Calculated properties

Calculations on HfVN<sub>2</sub> (P-6m2) with DFT (PBEsol) yield a density of electronic states g(E) within roughly 0.2 eV on either side of the Fermi level of 0.416 states/eV per atom.
With PBE+D3, we obtain for MgAg4Cd2Sn (R-3m) a density of electronic states g(E) within roughly 0.2 eV on either side of the Fermi level of 0.271 states/eV per atom.
With DFT (PBEsol), we obtain for TaMo2B6 (P6/mmm) (+3% shear strain between [11-20] and [1-100]) a density of electronic states g(E) within roughly 0.2 eV on either side of the Fermi level of 0.478 states/eV per atom and a τ of 6.420 GPa.
With DFT (PBEsol), we obtain for NiAuCo<sub>2</sub>In<sub>2</sub> (P3m1) a density of electronic states g(E) within roughly 0.2 eV on either side of the Fermi level of 0.862 states/eV per atom, a spin polarization near the Fermi level of -42.61 % and a largest single-site spin moment (m<sub>max</sub>) of 0.893 Bohr magnetons.
With RPBE, we obtain for NiZnSn8 (C222) a density of electronic states g(E) within roughly 0.2 eV on either side of the Fermi level of 0.496 states/eV per atom.
Calculations on NbOsO<sub>4</sub> (Cmmm) (+1% strain applied along the [100] axis) with DFT (PBE) yield a density of electronic states g(E) within roughly 0.2 eV on either side of the Fermi level of 0.484 states/eV per atom, a strain energy per atom of 1.589 meV atom⁻¹ and a uniaxial stress (tension positive) of 4.408 GPa.
Calculations on AlInMnNi (P4/mmm) (+3% biaxial (001) strain at constant perpendicular cell length) with DFT-LDA yield a density of electronic states g(E) within roughly 0.2 eV on either side of the Fermi level of 0.584 states/eV per atom, a spin polarization near the Fermi level of -3.52 %, a largest single-site spin moment (m<sub>max</sub>) of 2.549 Bohr magnetons, a strain energy per atom of 22.50 meV atom⁻¹ and an average in-plane stress (tensile positive) of 7.964 GPa.
With PW91, we obtain for Cd<sub>2</sub>PCl (R-3m) (at the lattice parameters of Cd<sub>2</sub>AsCl) a density of electronic states g(E) within roughly 0.2 eV on either side of the Fermi level of 0.172 states/eV per atom and a ⟨v<sub>F</sub>⟩ of 4.559 10⁵ m/s.
Calculations on FeCl<sub>2</sub> (R-3m) ((0001) biaxial strain, ε = -0.75%) with vdW-DF2 yield a density of electronic states g(E) within roughly 0.2 eV on either side of the Fermi level of 1.068 states/eV per atom, a ⟨v<sub>F</sub>⟩ of 1.112 10⁵ m/s, a spin polarization near the Fermi level of -100 % and a largest single-site spin moment (m<sub>max</sub>) of 3.557 Bohr magnetons. When unstrained FeCl2 (hexagonal, R-3m) is measured, the ordered moment is 4.4 μB (for Fe, neutron diffraction).
With MS2, we obtain for AuPd (P4/mmm) (at the lattice parameters of AuCu) a density of electronic states g(E) within roughly 0.2 eV on either side of the Fermi level of 0.765 states/eV per atom.
Calculations on C15 ZrFe2 (Fd-3m) with DFT (PBEsol) yield a density of electronic states g(E) within roughly 0.2 eV on either side of the Fermi level of 0.769 states/eV per atom, a spin polarization near the Fermi level of -12.59 % and a largest single-site spin moment (m<sub>max</sub>) of 1.842 Bohr magnetons. Experiment gives it an ordered moment of 2.11 μB (single crystal, for Fe, 4.2 K, polarized and unpolarized neutron diffraction).
With DFT (PBEsol), we obtain for MnFeCoNi (Pmm2) ((001) biaxial strain, ε = -0.8%) a density of electronic states g(E) within roughly 0.2 eV on either side of the Fermi level of 1.199 states/eV per atom, a ⟨v<sub>F</sub>⟩ of 2.273 10⁵ m/s, a spin polarization near the Fermi level of 30.45 %, a largest single-site spin moment (m<sub>max</sub>) of 2.098 Bohr magnetons and an average in-plane stress (tensile positive) of -4.588 GPa.
Calculations on Sn<sub>2</sub>ZrSe<sub>3</sub>Te<sub>3</sub> (P3m1) with PBE+D3(BJ) yield a density of electronic states g(E) within roughly 0.2 eV on either side of the Fermi level of 0.324 states/eV per atom.
Calculations on Co<sub>3</sub>CuTe<sub>4</sub> (P2/m) with DFT-LDA yield a density of electronic states g(E) within roughly 0.2 eV on either side of the Fermi level of 0.844 states/eV per atom and a largest single-site spin moment (m<sub>max</sub>) of 0.000 Bohr magnetons.
Calculations on Ta<sub>3</sub>Mo (P4/mmm) ((001) biaxial strain, ε = -2.25%) with DFT (PBE) yield a density of electronic states g(E) within roughly 0.2 eV on either side of the Fermi level of 1.053 states/eV per atom.
With revTPSS, we obtain for TaOsHgZn (P4mm) (at 8 GPa) a density of electronic states g(E) within roughly 0.2 eV on either side of the Fermi level of 0.484 states/eV per atom and a ⟨v<sub>F</sub>⟩ of 4.582 10⁵ m/s.